DFT results

AgPt (space group P4/mmm), 1 + 1 superlattice by PW91 → calculated energy gap 0.00 eV
MoTe2, two-dimensional crystal, parallel-stacked bilayer, Te on top of Te by HSEsol → calculated energy gap 1.54 eV
monoclinic Ba2F2IBr (space group P2_1/m), SL with (m, n) = (2, 2) by GGA-PBEsol → calculated density 5.438 g/cm3, avg. NN distance rNN 2.901 Å, unit-cell parameter a 7.656 Å, unit-cell parameter b 4.544 Å, c-axis lattice parameter 9.118 Å, lattice parameter β (conventional cell) 90.40 deg
orthorhombic CoNiGeSi (space group Pmm2) by GGA-PBEsol → density of states within about 0.4 eV of the Fermi energy 0.538 states/eV per atom
CuPt-ordered In2AsSb (space group R3m) by GGA-PBEsol → volume per atom 31.4 Å^3/atom
MnP-type PdSi (space group Pnma) by GGA-PBE → calculated energy gap 0.00 eV [experiment: band gap = 0 eV (B31, a metal, no gap)]
InGaSb2 (space group C222) by PET-OMat-S (machine-learned potential) → volume per atom 26.3 Å^3/atom
AgPb (space group P4/mmm), 3 + 3 superlattice by GGA-PBEsol → E_f 0.05 eV/atom
monoclinic ordered WSSe0.75Te0.25 (space group Pm) by GFN1-xTB (tight binding) (remark: doubtful: it relaxed to a cell whose proportions differ from the given one's by over 8%) → electron effective mass 0.60 m_0
ordered AlSe0.5S0.5, two-dimensional crystal by revPBE+D3(BJ) (remark: doubtful) → IP 6.01 eV
trigonal CoNiAsP (space group P-3m1), SL with (m, n) = (4, 4) by GGA-PBE → density of states within about 0.4 eV of the Fermi energy 0.621 states/eV per atom
tetragonal ordered Mg0.25Zn0.25Cd0.5O (space group P-4m2), SL with (m, n) = (1, 1) by GGA-PBEsol → bulk modulus B0 118 GPa
diamond-cubic Ge by GGA-PBE → volume per atom 23.8 Å^3/atom [experiment: volume = 22.63 Å³/atom (298 K, diffraction)]
orthorhombic Ti2AlSb (space group Pmmm) by LDA → volume per atom 16.9 Å^3/atom
NaCl-type BaTe by GGA-PBEsol → electron effective mass 0.34 m_0
Pt3Sn2TeS (space group R3m) by GGA-PBEsol (remark: doubtful: it relaxed to a cell whose proportions differ from the given one's by over 8%) → volume per atom 20.4 Å^3/atom
Nb3AsP2 (space group Imm2) by GGA-PBE → volume per atom 16.5 Å^3/atom
triclinic ordered CoNiSi0.5Ge1.5 (space group P1), SL with (m, n) = (2, 2) by PET-OMat-S (machine-learned potential) → bulk modulus B0 153 GPa
Bi2S3, two-dimensional crystal by LDA (remark: doubtful: it includes the strain energy of another functional's geometry) → E_f -0.40 eV/atom
AlInB2Sb4 (space group P-4m2), 1 + 1 superlattice by GGA-PBEsol → density of states within about 0.4 eV of the Fermi energy 0.137 states/eV per atom
tetragonal TiSiGe2 (space group P-4m2), SL with (m, n) = (2, 2) by MACE-MPA-0 (machine-learned potential) → volume per atom 24.0 Å^3/atom
SnS2, two-dimensional crystal, bilayer, one layer rotated by 180°, S directly above S by HSE06+D3(BJ) → IP 7.33 eV
monoclinic CuRuRhNiAl4 (space group Pm), SL with (m, n) = (2, 2) by GGA-PBEsol → E_f -0.68 eV/atom
CuAl2S4, two-dimensional crystal by PBE+D3 → density of states within about 0.2 eV of the Fermi energy 0.355 states/eV per atom
WSSe, two-dimensional crystal by HSE (remark: doubtful) → electron affinity (EA) 3.09 eV
WS2, sheet by GGA-PBEsol → electron affinity (EA) 3.80 eV
cubic BaTiO3 by r²SCAN → electron effective mass 0.64 m_0 [experiment: BaTiO3 (phase not stated): electron mass = 10 m_e (smallest effective mass, slightly oxygen-deficient)]
rhombohedral K2SeBr3Cl3 (space group R3m), SL with (m, n) = (1, 1) by SCAN (remark: doubtful) → electron effective mass 0.45 m_0
trigonal NaAlS2 (space group P3m1) by SevenNet-l3i5 (machine-learned potential) → elastic stiffness c44 7.70 GPa, largest normal-mode wavenumber at the simulation cell's Brillouin-zone center 573.1 cm^-1
trigonal BaAl2PbSi (space group P3m1) by PBE+D3(BJ) → density of states within about 0.4 eV of the Fermi energy 0.325 states/eV per atom
IrCo2Pt (space group C2/m) by GGA-PBEsol → net magnetic moment μ 0.99 Bohr magnetons per atom
orthorhombic FeCoNi2B4 (space group Pmm2), SL with (m, n) = (2, 2) by LDA → volume per atom 7.6 Å^3/atom